DFT (PBEsol) predicts that triiron silicide (space group Fm-3m) has a total magnetic moment per atom of 1.23 Bohr magnetons per atom. In the lab, Fe3Si (Fm-3m) shows a saturation moment per atom of 1.21 μB (D0_3 (AlFe3 type), 6.5 K).
PBE+D3 gives ordered ZnS0.5Se0.5 (space group P3m1) (-3% biaxial strain in the (0001) plane) a conduction-band effective mass of 0.14 m₀.
non-SCC DFTB (tight binding) gives SiO2 (space group C2/c) (-0.75% biaxial strain in the (001) plane) a strain energy per atom of 0.359 meV atom⁻¹ and a mean in-plane stress σ∥ (positive = tensile) of -0.551 GPa.
PET-MAD-S 1.6 (machine-learned potential) gives the lithium indium carbide LiInC12 (space group P6/mmm) (remark: without LO-TO splitting) a top zone-centre optical mode of 1262 1/cm.
PBE0@PBE predicts that Sn3S2Se4 (space group C2/m) (+1.5% biaxial strain in the (100) plane, other dimensions held) has a computed energy band gap of 1.88 eV.
WC gives the magnesium lead nitride MgPbN2 (space group R-3m) an enthalpy of formation of -0.03 eV/atom.
GW (G0W0@PBE) predicts that ordered AlAs0.5Sb0.5 (space group P-4m2) (-2% uniaxial strain along [110]) has a computed energy band gap of 1.16 eV.
r2SCAN+rVV10 gives pyrochlore Lu2Ge2O7 (space group Fd-3m) an atomic volume of 10.7 Å³/atom. Experiment gives Lu2Ge2O7 (P41212) a volume of 12.43 Å³/atom (diffraction).
DFT (PBE) gives ordered Mg0.25Hg0.75S0.75Se0.25 (space group Pm) (+1% biaxial strain in the (001) plane) (remark: doubtful: the gap is so narrow that the bands may be crossed or inverted) a computed energy band gap of 0.03 eV.
DFT-LDA gives Sn3N4 (space group I-43d) (remark: doubtful: the gap is so narrow that the bands may be inverted) a conduction-band effective mass of 0.13 m₀.
DFT (PBEsol) predicts that Co2InSb (space group P21) (remark: doubtful: it includes the strain energy of another functional's geometry) has an enthalpy of formation of 0.28 eV/atom.
DFT (PBE) gives Co5Ni3Si2Ge2 (space group Pmm2) an atomic volume of 11.3 Å³/atom.
DFT (PBEsol) predicts that the Pt-Ag compound PtAg3 (space group Pm-3m) (+0.75% biaxial strain in the (001) plane) has a computed energy band gap of 0.00 eV.
mBJ gives NbVO5 (space group Cm) a directionally averaged hole effective mass (harmonic mean) of 2.584 m₀.
DFT (PBEsol) predicts that TiSiC2 (space group R3m) (+3.6% uniaxial strain along [0001]) has a computed minimum vertical band gap of 1.259 eV.
DFT (PBE) predicts that Co4HfZrSi4 (space group C2/m) has a d_min(Hf–first shell) of 2.888 Å and a maximum distance from Hf to its first-shell neighbors of 3.051 Å.